First-principles data

pyroxene CoSrGe2O6 (010) / DFT-r2SCAN / E_surf 0.80 J m-2
m-Nb12O29 / DFT-r2SCAN (remark: the magnetic order is undecided) / largest local moment 0.10 Bohr magnetons / net magnetization 0.03 T / spin polarization ratio at the Fermi energy (absolute value) 57 %
wurtz-kesterite SnZnCu2S4 / r2SCAN+rVV10 / bulk elastic modulus 80 GPa [experiment: SnZnCu2S4 (ordered kesterite, I-4): bulk modulus 74 GPa (300 K, high-pressure powder XRD)]
MoSnO4 [Cmmm], V_O× defect, O-rich / DFT-r2SCAN / ΔE_f 4.40 eV
Li2CeMnO4 [I-4m2], neutral Mn vacancy, Mn-rich / r2SCAN+U / ΔE_f 1.46 eV
Dy2O6S [C2/c] / r2SCAN+rVV10 / crystallographic density D_x 7.25 g cm⁻³ / formation energy ΔE_cp relative to the most competing phases -86 meV per atom
Ba2O5Se [P2_1/c] / DFT-PBEsol / E_form -1.99 eV atom⁻¹
PbSr2O4 [Pbam] / DFT-HSE06 / calculated VBM–CBM gap 2.67 eV [experiment: band gap 1.75 eV (orthorhombic Pbam, powder, 300 K, UV-Vis diffuse reflectance)]
W2InNaO8 [P2/c] / DFT-r2SCAN / rigidity modulus 46 GPa / elastic modulus 118 GPa
YCoNi [Imma], (011) surface / DFT-r2SCAN / r²SCAN adsorption energy of H2O -0.94 eV / r²SCAN adsorption energy of NH3 -0.99 eV / r²SCAN relative adsorption energy ΔΔE_ads(H2O − NH3) 0.056 eV
MgH2 [Pbca] / DFT-r2SCAN / rigidity modulus 38 GPa / elastic modulus 93 GPa
Re2CrO8 [P-3m1], V_O× defect / DFT-r2SCAN / total magnetic moment difference (cell with one vacancy minus perfect cell) 0.00 Bohr magnetons
B3 MgTe (110), slab: large / the study of adsorption in HSE06 (starting from r2SCAN+rVV10's structures) / HSE06 adsorption energy of CO -0.37 eV
Co3Mg2O8 [C2/m] / DFT-r2SCAN / atomic volume 9.6 Å³ per atom
Cs2HgNiCl6 [I4/mmm] / r2SCAN+rVV10 / largest local moment 1.54 Bohr magnetons / net magnetization 0.00 T / energy change from FM to the most stable non-FM ordering -62 meV per magnetic atom
ScNi2In [Fm-3m] / DFT-r2SCAN / bulk elastic modulus 133 GPa